Calculated properties

r2SCAN+rVV10 gives silicon incorporated on the nickel sublattice (SiNi) in hexagonal Ni3In (1 in 18) (remark: doubtful) a total magnetization of the cell of 0.000 μB.
r²SCAN gives a neutral B interstitial in Ba2Pd6BSb (C2/m) (30-atom cell) (remark: doubtful: the average over energy may be far from the value at the Fermi level itself, and can even change the other way) an electronic density of states near the Fermi level (within about 0.4 eV) of 0.449 states/eV per atom.
GW (G₀W₀@r2SCAN) predicts that Na2TaNbO6 (R3) has a theoretical electronic band gap of 4.4 eV.
Measurements on ScS (Fm-3m) find a volume of 17.23 Å³/atom (diffraction). PET-MAD-S 1.6 (machine-learned potential) predicts that ScS (P63/mmc) has an average volume per atom of 18 A^3/atom.
HSE predicts that YPdGe2 (P2_1/m) has a theoretical electronic band gap of 0.0 eV.
r2SCAN+SOC gives the (11-20) surface of Mo4C3 (R3m) (7.5 Å film) an electronic density of states near the Fermi level (within about 0.2 eV) of 0.528 states/eV per atom.
GGA-PBEsol predicts that the (100) facet of V3P (I-4) (11.6 Å film) has a work function Φ of 3.7 eV.
r2SCAN+rVV10 predicts that Au substituting for Pt (next to 4 Al, 4 Ni and 4 Pt) in Pt4Ni3Al2 (C2/m) (1 in 16) has a ΔE_sub of 0.8 eV.
HSE predicts that the (010) facet of CaMg2S3 (Immm) (13.5 Å film) has a theoretical electronic band gap of 4.2 eV.
GGA-PBEsol gives Hg2Be3Se3Te2 (Cm) an enthalpy of formation of -0.4 eV atom⁻¹.
HSE predicts that a neutral Al-on-Mn antisite in MnFe2Al (F-43m) (32-atom cell) has an electronic density of states near the Fermi level (within about 0.4 eV) of 0.350 states/eV per atom, a spin polarization around the Fermi energy of 10.14 %, a total magnetization of the cell of 21.95 μB and a largest single-site spin moment (m_max) of 3.757 μB.
GGA-PBEsol predicts that BaPtGa (P4/nmm) has an average volume per atom of 24 A^3/atom.
r²SCAN gives AcHO2 (P2_1/m) a theoretical direct band gap of 3.915 eV.
GGA-PBEsol predicts that a neutral Sn-on-Cu antisite in PdCuSn2 (P-3m1) (36-atom cell) has an electronic density of states near the Fermi level (within about 0.4 eV) of 0.341 states/eV per atom.
SevenNet-l3i5 (machine-learned potential) predicts that Hg2Zn2STe3 (Cm) has an average volume per atom of 31 A^3/atom.
r2SCAN+SOC predicts that neutral antisite ruthenium on the vanadium sublattice (Ru_V) in V6RuPd (Pm-3) (32-atom cell) has an electronic density of states near the Fermi level (within about 0.4 eV) of 0.915 states/eV per atom.
r²SCAN predicts that FrCsKNbO4 (I-4) has a me* of 0.49 m_0.
HSE predicts that the (010) facet of Y3C (Immm) (5.0 Å film) (remark: doubtful) has an electronic density of states near the Fermi level (within about 0.2 eV) of 0.455 states/eV per atom.
r²SCAN gives a neutral vacancy on the cobalt sublattice (VCo) (site 2 of 2) in SrCo4O8 (R-3m) (26-atom cell) an electronic density of states near the Fermi level (within about 0.4 eV) of 0.449 states/eV per atom, a spin polarization around the Fermi energy of -83.92 %, a total magnetization of the cell of 7 μB and a largest single-site spin moment (m_max) of 0.658 μB.
r2SCAN-L predicts that AlGaS2Se (Cc) has a ΔE_mix vs. I41md Ga2S2Se and I41md Al2S2Se of 1.892 meV/atom.
GGA-PBEsol gives Re substituting for Au in A15 Ta3Au (Pm-3n) (1 in 8) an electronic density of states near the Fermi level (within about 0.4 eV) of 0.994 states/eV per atom.
GGA-PBEsol gives a neutral vacancy on the vanadium sublattice (v_V) (site 1 of 4) in V15Rh (Pm-3m) (32-atom cell) an electronic density of states near the Fermi level (within about 0.4 eV) of 1.325 states/eV per atom.
PBEsol+DMFT gives wurtz-kesterite Ag2FeSiS4 a largest long-lived d-shell local moment in the paramagnetic state of 3.781 μB and a largest instantaneous d-shell magnetic moment of 3.818 μB.
GAM gives MgSc2Sn (P4/mmm) an electronic density of states near the Fermi level (within about 0.4 eV) of 0.996 states/eV per atom.